Calculated properties

Compound; Symmetry; Case; Method; Remark; Result; lab value
KNa2AgBr4; P4/mmm, no. 123; -; r2SCAN+rVV10; -; net magnetic moment μ 0.0 Bohr magnetons per atom; -
LuAl; Pbcm, no. 57; -; r2SCAN+rVV10; -; "mass density 7.78 g/cm³; energy above the lowest-energy combination of other phases -11 meV atom⁻¹; cohesive energy of the solid 4.62 eV per atom; density of states at the Fermi level 0.70 per eV per atom"; -
HfTi2InB2; R3m, no. 160; -; PBEsol; -; bulk resistivity at room temperature 45 μΩ·cm; -
Pb3O(BO3)F; Pbcm, no. 57; -; r2SCAN+rVV10; -; "Brillouin figure (n⁷p²/ρv)_max 486.9 10⁻⁹ m² s/kg; pressure coefficient of the mean refractive index 24.66 10⁻³ per GPa; maximum stress-optic coefficient 21 per TPa; maximum M2 (longitudinal acoustic mode) 32.41 10⁻¹⁵ s³/kg"; -
cubic Laves phase CaIr2; -; -; r2SCAN+rVV10; -; E_f -0.5 eV per atom; -
BaNdBi6; Fm-3m, no. 225; -; PBEsol, fully quasi-harmonic; -; fully quasi-harmonic average linear thermal expansivity at 300 K using the PBEsol functional 28.2 10⁻⁶/K; -
HfPd3; Pm-3m; -; r2SCAN; -; E_f -0.9 eV per atom; HfPd3 (P63/mmc): formation enthalpy -354 kJ/mol (powder, direct synthesis calorimetry)
LiBeF3; R-3, no. 148; -; r2SCAN; -; high-frequency dielectric constant 1.48; -
LaInI4; C2/m, no. 12; -; AMSET (r2SCAN's bands fitted to HSE06's, with spin-orbit coupling); -; "p-type Seebeck coefficient S (10¹⁹ cm⁻³, 300 K, AMSET) 275 μV/K; polar optical phonon scattering rate of holes in the pure crystal at 300 K 313.9 per ps; POP share of the total hole scattering rate at 300 K (pure crystal) 90 %"; -
LuCuS2; P3m1, no. 156; -; r2SCAN; -; "high-frequency dielectric constant 7.68; frequency of the softest optical mode at the Brillouin-zone center 81 1/cm; max. Gamma-point phonon frequency (incl. LO/TO splitting) 360 1/cm; mean infrared-active phonon frequency 166 1/cm"; -
ReAlSi; P4/nmm, no. 129; -; HSE06; -; calculated Eg 1.0 eV; -
MnVTe2; R-3m; -; r2SCAN+rVV10; -; "mass density 6.31 g/cm³; energy above the lowest-energy combination of other phases 80 meV atom⁻¹; cohesive energy of the solid 3.87 eV per atom"; -
KMn2PSe; I4mm, no. 107; transition: Néel; r2SCAN+rVV10 fit to orders, mean field; -; mean-field Néel temperature T_N from energy mapping 1583 K; -
InTa2S4; R-3m, no. 166; -; r2SCAN+rVV10; -; E_f -1.1 eV per atom; -
Mg2PtBe; P6_3/mmc, no. 194; -; r2SCAN; -; "mass density 6.50 g/cm³; energy above the lowest-energy combination of other phases 94 meV atom⁻¹; cohesive energy of the solid 3.75 eV per atom; density of states at the Fermi level 0.39 per eV per atom"; -
ScNi; Pm-3m, no. 221; -; r2SCAN; -; "mass density 5.53 g/cm³; energy above the lowest-energy combination of other phases -48 meV atom⁻¹; cohesive energy of the solid 4.81 eV per atom; density of states at the Fermi level 0.65 per eV per atom"; -
CsSiTe3; Cc, no. 9; -; r2SCAN+rVV10; -; net magnetic moment μ 0.0 Bohr magnetons per atom; -
Cd2GeSe4; I-42m, no. 121; -; HSE06; -; calculated lowest direct bandgap 2.36 eV; -
Ta2O3(C2O4)2; C2/m, no. 12; -; r2SCAN, of the electrons alone, at long wavelengths; -; "Δn 0.203; refr. index 1.813"; -
K16O7(O2); Immm, no. 71; -; r2SCAN with independent particles and HSE06's gap, at 589 nm; -; "Δn at 589 nm (for hν < direct Eg) 0.024; index of refraction at λ = 589 nm (if hν is below the direct bandgap) 1.73"; -
ordered PtSe0.5S0.5; P-4m2, no. 115; -; r2SCAN; without LO-TO splitting; highest optical phonon frequency at Γ 427 1/cm; -
GaGeSe; P-3m1; -; r2SCAN, averaged at 300 K; -; mean hole effective mass mh* 0.42 m0; -
LiAlSiS4; I-4, no. 82; -; PBEsol; -; mass density 2.22 g/cm³; -
PaCo3B2; P6/mmm, no. 191; -; PBEsol; -; "shear modulus 135 GPa; Young modulus 346 GPa"; -
Sr2Mg2CuP3; P6_3/mmc, no. 194; -; HSE06; -; calculated Eg 1.2 eV; -
CsCl-type CsH; Pm-3m; temperature: 300, carriers: holes, doping: 19; r2SCAN; -; "valence-band deformation potential 1.1 eV; AMSET input high-frequency relative permittivity 3.4; static dielectric constant used in AMSET 12.9; effective POP energy 85 meV; AMSET input longitudinal modulus 28 GPa"; -
LaRuN; P42/mmc; -; r2SCAN; -; "mass density 7.78 g/cm³; energy above the lowest-energy combination of other phases 175 meV atom⁻¹"; -
Mg2TlGa; Fm-3m, no. 225; -; r2SCAN; -; net magnetic moment μ 0.0 Bohr magnetons per atom; -
NaReO4; I41/a; -; HSE06; -; calculated lowest direct bandgap 5.14 eV; -
Ga5GeP3S; C222_1, no. 20; -; HSE06; -; calculated lowest direct bandgap 2.02 eV; -
KSbO2; Ama2; -; r2SCAN+rVV10; -; E_f -1.6 eV per atom; -
KAlF4; Pnma, no. 62; -; r2SCAN; without LO-TO splitting; highest optical phonon frequency at Γ 707 1/cm; -